Simulation summary

## Cu3Sc2Zr [P4/mmm, No. 123]
MACE-MPA-0 (machine-learned potential) results
elastic tensor component C44: 48.34 GPa
Poisson's ratio (Voigt–Reuss–Hill average): 0.302
longitudinal acoustic velocity (polycrystalline average): 4.896 km/s
speed of sound (shear waves, polycrystal): 2.608 km/s
Debye temperature from elastic constants: 334.9 K

## CdCl2H2O2Pb [P3m1, No. 156]
MACE-MPA-0 (machine-learned potential) results
elastic tensor component C44: 4.83 GPa
Poisson's ratio (Voigt–Reuss–Hill average): 0.360
longitudinal acoustic velocity (polycrystalline average): 2.538 km/s
speed of sound (shear waves, polycrystal): 1.187 km/s
Debye temperature from elastic constants: 152.3 K

## Ba3Mn2S6 [I4/mmm, No. 139]
PET-OMat-S (machine-learned potential) results
elastic tensor component C44: 17.77 GPa
Poisson's ratio (Voigt–Reuss–Hill average): 0.314
longitudinal acoustic velocity (polycrystalline average): 4.236 km/s
speed of sound (shear waves, polycrystal): 2.208 km/s
Debye temperature from elastic constants: 249.1 K

## Au3Cu2In [P-6m2, No. 187]
r2SCAN results
elastic tensor component C44: 35.68 GPa
Poisson's ratio (Voigt–Reuss–Hill average): 0.436
longitudinal acoustic velocity (polycrystalline average): 3.241 km/s
speed of sound (shear waves, polycrystal): 1.091 km/s
Debye temperature from elastic constants: 145.1 K

## AlPt2SrZn [I-4m2, No. 119]
MACE-MPA-0 (machine-learned potential) results
elastic tensor component C44: 33.30 GPa
Poisson's ratio (Voigt–Reuss–Hill average): 0.357
longitudinal acoustic velocity (polycrystalline average): 3.598 km/s
speed of sound (shear waves, polycrystal): 1.698 km/s
Debye temperature from elastic constants: 208.6 K

## MoNbP3Ta [R3, No. 146]
PET-OMAD-S (machine-learned potential) results
elastic tensor component C44: 183.0 GPa
Poisson's ratio (Voigt–Reuss–Hill average): 0.264
longitudinal acoustic velocity (polycrystalline average): 6.318 km/s
speed of sound (shear waves, polycrystal): 3.577 km/s
Debye temperature from elastic constants: 480.0 K

## CdSe2TeZn2 [P3m1, No. 156]
PBEsol results
elastic tensor component C44: 16.98 GPa
Poisson's ratio (Voigt–Reuss–Hill average): 0.333
longitudinal acoustic velocity (polycrystalline average): 3.768 km/s
speed of sound (shear waves, polycrystal): 1.888 km/s
Debye temperature from elastic constants: 212.6 K

## AgCdCuSe4Sn [I-4, No. 82]
PET-OMat-S (machine-learned potential) results
elastic tensor component C44: 22.62 GPa
Poisson's ratio (Voigt–Reuss–Hill average): 0.352
longitudinal acoustic velocity (polycrystalline average): 3.556 km/s
speed of sound (shear waves, polycrystal): 1.699 km/s
Debye temperature from elastic constants: 189.5 K

## Pb6S3Se2Te [P3m1, No. 156]
PBEsol results
elastic tensor component C44: 10.45 GPa

## In2GaAsSb2 [P3m1]
SevenNet-0+D3(BJ) (machine-learned potential) results
elastic tensor component C44: 12.98 GPa
Poisson's ratio (Voigt–Reuss–Hill average): 0.361
Vickers hardness (empirical model): 2.046 GPa
longitudinal acoustic velocity (polycrystalline average): 3.343 km/s
speed of sound (shear waves, polycrystal): 1.559 km/s
Debye temperature from elastic constants: 166.9 K

## Ba6MoO12W [R-3, No. 148]
PET-OMat-S (machine-learned potential) results
elastic tensor component C44: 20.19 GPa
ω_max(Γ) of the simulation cell: 725.9 1/cm
E_mix (ref. Ba3MoO6 and Ba3WO6, both R-3): 1.612 meV atom⁻¹
Poisson's ratio (Voigt–Reuss–Hill average): 0.359
longitudinal acoustic velocity (polycrystalline average): 4.483 km/s
speed of sound (shear waves, polycrystal): 2.105 km/s

## PPdSc [F-43m, No. 216]
WC results
elastic tensor component C44: 61.97 GPa
Poisson's ratio (Voigt–Reuss–Hill average): 0.353
longitudinal acoustic velocity (polycrystalline average): 5.678 km/s
speed of sound (shear waves, polycrystal): 2.704 km/s
Debye temperature from elastic constants: 349.2 K

## BaNbNiAs2 [I-4m2]
MACE-MPA-0 (machine-learned potential) results
elastic tensor component C44: 33.99 GPa
Poisson's ratio (Voigt–Reuss–Hill average): 0.321
longitudinal acoustic velocity (polycrystalline average): 4.421 km/s
speed of sound (shear waves, polycrystal): 2.270 km/s
Debye temperature from elastic constants: 268.3 K

## lithium indium ditelluride [P-3m1, No. 164]
LDA results
elastic tensor component C44: 12.18 GPa
Poisson's ratio (Voigt–Reuss–Hill average): 0.326
longitudinal acoustic velocity (polycrystalline average): 3.120 km/s
speed of sound (shear waves, polycrystal): 1.585 km/s
Debye temperature from elastic constants: 179.8 K

## FeGaMg [I4mm, No. 107]
SevenNet-0 (machine-learned potential) results
remark: not the ground state
elastic tensor component C44: 53.62 GPa
Poisson's ratio (Voigt–Reuss–Hill average): 0.318

## TiNb2Ru3 [P4/mmm]
PET-OMat-S (machine-learned potential) results
elastic tensor component C44: 70.75 GPa
Poisson's ratio (Voigt–Reuss–Hill average): 0.358
longitudinal acoustic velocity (polycrystalline average): 5.715 km/s
speed of sound (shear waves, polycrystal): 2.689 km/s
Debye temperature from elastic constants: 360.8 K

## NiRu3 [P-6m2, No. 187]
PET-OMat-S (machine-learned potential) results
elastic tensor component C44: 112.9 GPa
Poisson's ratio (Voigt–Reuss–Hill average): 0.278
longitudinal acoustic velocity (polycrystalline average): 6.253 km/s
speed of sound (shear waves, polycrystal): 3.469 km/s
Debye temperature from elastic constants: 487.1 K

## Sc2TiRh3 [P4/mmm]
PET-OMat-S (machine-learned potential) results
elastic tensor component C44: 53.99 GPa
Poisson's ratio (Voigt–Reuss–Hill average): 0.370
longitudinal acoustic velocity (polycrystalline average): 5.104 km/s
speed of sound (shear waves, polycrystal): 2.317 km/s
Debye temperature from elastic constants: 306.9 K

## Cd2Hg3Te6Zn [P3m1, No. 156]
PBEsol results
elastic tensor component C44: 12.99 GPa
Poisson's ratio (Voigt–Reuss–Hill average): 0.345
longitudinal acoustic velocity (polycrystalline average): 3.002 km/s
speed of sound (shear waves, polycrystal): 1.459 km/s
Debye temperature from elastic constants: 151.8 K

## yttrium vanadate [I41/amd, No. 141]
r2SCAN results
elastic tensor component C44: 49.98 GPa
Poisson's ratio (Voigt–Reuss–Hill average): 0.332
longitudinal acoustic velocity (polycrystalline average): 7.082 km/s
speed of sound (shear waves, polycrystal): 3.551 km/s
Debye temperature from elastic constants: 500.0 K
experimental value: C44 48.3 GPa; YVO4 (I41/amd): Poisson's ratio 0.33 (single crystal, Nd-doped)

## aluminum orthophosphate [I-4, No. 82]
MACE-MPA-0 (machine-learned potential) results
elastic tensor component C44: 17.57 GPa
Poisson's ratio (Voigt–Reuss–Hill average): 0.116
longitudinal acoustic velocity (polycrystalline average): 5.133 km/s
speed of sound (shear waves, polycrystal): 3.383 km/s
Debye temperature from elastic constants: 434.1 K
experimental value: AlPO4 (α-quartz type, P3121): Poisson's ratio 0.09 (298 K, Hill average from single-crystal constants, ultrasonic pulse), longitudinal speed of sound 5.29 km/s (298 K, Hill average from single-crystal constants, ultrasonic pulse), transverse speed of sound 3.55 km/s (298 K, Hill average from single-crystal constants, ultrasonic pulse), Debye temperature 492.5 K (298 K, from elastic constants, ultrasonic pulse)

## GaN2Nb4Si [P-6m2, No. 187]
PET-OMat-S (machine-learned potential) results
elastic tensor component C44: 130.8 GPa
Poisson's ratio (Voigt–Reuss–Hill average): 0.344
longitudinal acoustic velocity (polycrystalline average): 5.915 km/s
speed of sound (shear waves, polycrystal): 2.887 km/s
Debye temperature from elastic constants: 399.1 K

## Ba2Ca3Ge [R-3m, No. 166]
HSE06 results
elastic tensor component C44: 10.73 GPa
Poisson's ratio (Voigt–Reuss–Hill average): 0.336
longitudinal acoustic velocity (polycrystalline average): 2.875 km/s
speed of sound (shear waves, polycrystal): 1.430 km/s
Debye temperature from elastic constants: 138.2 K

## N2STi2 [P-3m1, No. 164]
PET-OMAD-S (machine-learned potential) results
elastic tensor component C44: 105.8 GPa
Poisson's ratio (Voigt–Reuss–Hill average): 0.285
longitudinal acoustic velocity (polycrystalline average): 8.216 km/s
speed of sound (shear waves, polycrystal): 4.506 km/s
Debye temperature from elastic constants: 656.8 K

## BaSe3Y2 [P-3m1, No. 164]
MACE-MPA-0 (machine-learned potential) results
elastic tensor component C44: 49.08 GPa
Poisson's ratio (Voigt–Reuss–Hill average): 0.274
longitudinal acoustic velocity (polycrystalline average): 4.314 km/s
speed of sound (shear waves, polycrystal): 2.407 km/s
Debye temperature from elastic constants: 263.3 K

## As2In5P3 [R3m, No. 160]
PBEsol results
elastic tensor component C44: 25.97 GPa
Poisson's ratio (Voigt–Reuss–Hill average): 0.293
Vickers hardness (empirical model): 4.470 GPa
longitudinal acoustic velocity (polycrystalline average): 4.445 km/s
speed of sound (shear waves, polycrystal): 2.404 km/s
Debye temperature from elastic constants: 268.0 K

## Al3SnZn2 [P4/mmm, No. 123]
PET-MAD-S 1.6 (machine-learned potential) results
elastic tensor component C44: 9.83 GPa
Poisson's ratio (Voigt–Reuss–Hill average): 0.394
longitudinal acoustic velocity (polycrystalline average): 4.134 km/s
speed of sound (shear waves, polycrystal): 1.728 km/s
Debye temperature from elastic constants: 224.2 K

## F5HgRb2 [P4/mmm, No. 123]
PET-MAD-S 1.6 (machine-learned potential) results
elastic tensor component C44: 1.70 GPa
Poisson's ratio (Voigt–Reuss–Hill average): 0.364

## C5Si4Ti [R3m, No. 160]
PET-OMat-S+D3(BJ) (machine-learned potential) results
elastic tensor component C44: 44.05 GPa
Poisson's ratio (Voigt–Reuss–Hill average): 0.289

## Al2Si2Ti [P-3m1, No. 164]
PET-MAD-S 1.6 (machine-learned potential) results
elastic tensor component C44: 62.74 GPa
Poisson's ratio (Voigt–Reuss–Hill average): 0.384
longitudinal acoustic velocity (polycrystalline average): 6.936 km/s
speed of sound (shear waves, polycrystal): 3.015 km/s
Debye temperature from elastic constants: 395.4 K

## Al3Hf2Mn2 [P6/mmm, No. 191]
PET-OMat-S (machine-learned potential) results
remark: not the ground state
elastic tensor component C44: 71.49 GPa
ω_max(Γ) of the simulation cell: 518.1 1/cm
Poisson's ratio (Voigt–Reuss–Hill average): 0.229
longitudinal acoustic velocity (polycrystalline average): 4.697 km/s
speed of sound (shear waves, polycrystal): 2.784 km/s
Debye temperature from elastic constants: 361.9 K

## SeTeZn2 [I-42d, No. 122]
PET-OMat-S (machine-learned potential) results
elastic tensor component C44: 32.83 GPa
Poisson's ratio (Voigt–Reuss–Hill average): 0.289
longitudinal acoustic velocity (polycrystalline average): 3.874 km/s
speed of sound (shear waves, polycrystal): 2.111 km/s
Debye temperature from elastic constants: 235.3 K